First-principles data

LDA predicts that YAl₃O₆ (R3, #146) (uniaxial strain ε = -1.2% along [0001]) has a lattice constant a of 4.991 Å, a lattice parameter c of 12.87 Å, a mass per unit volume of 4.769 g/cm^3, a mean distance to the closest neighbouring atom of 1.886 Å, a shortest Y nearest-neighbour distance of 2.129 Å and a first-shell Y bond distance (max.) of 2.129 Å. RPBE gives ordered In₀.₅Ga₀.₅P (R3̄m, #166) a D(E) averaged from about 0.2 eV below to about 0.2 eV above EF of 0.538 states/eV per atom. r2SCAN predicts that ordered Si₀.₅Sn₀.₅ (P6̄m2, #187) has an elastic-constant Debye temperature TD of 333.2 K. LDA gives w-BN (P6₃mc, #186) (biaxially strained by +3% in the (0001) plane, cell otherwise fixed) (remark: without LO-TO splitting) a highest Γ-point phonon frequency of 1096 1/cm. In the lab, unstrained BN (hexagonal, AA' stacking, P63/mmc) shows a highest zone-centre phonon of 1367 cm⁻¹ (infrared spectroscopy).